Calculated properties

* In2CF2 (P-3m1): r2SCAN0 calculated direct gap E_g,dir 1.530 eV
* KLiCdS2 (P3m1): PBEsol+D3(BJ) m_e* 0.21 m_e
* trigonal BaSi2 (P-3m1), -0.8% strain applied along the [11-20] axis: MACE-MPA-0 (machine-learned potential) volume per atom 25.6 Å^3/atom [measured: unstrained BaSi2 (P-3m1): volume 25.20 Å³/atom (diffraction)]
* RuIrO4 (Cmmm): TPSS calculated band-gap energy 0.00 eV